DFT results

We ran r2SCAN+rVV10 on C₁₀H₂₂MnN₄O₁₆P₄ (P1̄) and found that its volume per atom is 9.1 A^3/atom. When C10H22MnN4O16P4 (P-1) is measured, the volume is 9.59 Å³/atom (291 K, diffraction).
We ran DFT (r2SCAN) on AlAs₂PSb₂ (P3m1) (at 3 gigapascals) and found that its volume per atom is 27.2 A^3/atom.